Computed values

CrAsS (space group P213) by DFT (r2SCAN) → volume per atom 18 Å³ per atom
2H-silver aluminum oxide by r2SCAN+rVV10 → mass density 6.35 g/cm³, energy relative to the most stable decomposition products -60 meV/atom, cohesive energy Ec 5.38 eV/atom
CsPbBiF6 (space group P-1), gap: HSE06, wavelength: 589, thickness: 500 by DFT (r2SCAN) → calculated Kane parameter Ep for the transition across the lowest direct bandgap 0.00 eV
AuAsO3 (space group C2/m) by hybrid DFT (HSE06) → formation energy -0.7 eV/atom
Mn5O8 (space group C2/m) by r2SCAN+rVV10 → largest atom-resolved magnetic moment 3.94 μB, magnetization 0.00 T, min(E_non-FM) − EFM -46 meV per magnetic atom [experiment: ordered moment 2.4 μB (for Mn, 9 K, neutron powder diffraction)]
BiBr3 (bismuth tribromide) (space group Pnma) by r2SCAN+D4 → volume per atom 32 Å³ per atom [experiment: BiBr3 (C2/m): volume 36.37 Å³/atom (diffraction)]
Ti2Nb2Sn (space group R-3m) by DFT (r2SCAN) → mass density 7.31 g/cm³, cohesive energy Ec 5.27 eV/atom, density of states at the Fermi level 0.67 per eV per atom
KMnO2 (space group C2/m) by harmonic phonons (r2SCAN+U+rVV10, with PBEsol+U's Born charges) → lowest optical phonon frequency at Γ from r2SCAN+U (negative if imaginary) 131 cm^-1, r2SCAN+U wavenumber of the highest optical mode at Γ excluding the non-analytical term 592 cm^-1, r2SCAN+U frequency of the lowest cell-doubling zone-boundary phonon (imaginary modes listed as negative) 63 cm^-1, r2SCAN+U most negative phonon frequency (0 if no imaginary modes) 0 cm^-1, phonon ω_max (r2SCAN+U) 673 cm^-1, ⟨ωph⟩ (r2SCAN+U) 312 cm^-1
LiMgNiIn (space group F-43m) by DFT (r2SCAN) → volume per atom 16 Å³ per atom
AcCdInO4 (space group P21/c) by DFT (r2SCAN) → formation energy -2.2 eV/atom
Eu3Be4Si2As2 (space group P-3m1) by r2SCAN+rVV10 → mass density 5.59 g/cm³, energy relative to the most stable decomposition products 81 meV/atom, cohesive energy Ec 4.11 eV/atom, density of states at the Fermi level 0.51 per eV per atom
Rb2RhInH6 (space group Fm-3m) by r2SCANh → calculated electronic band gap 1.5 eV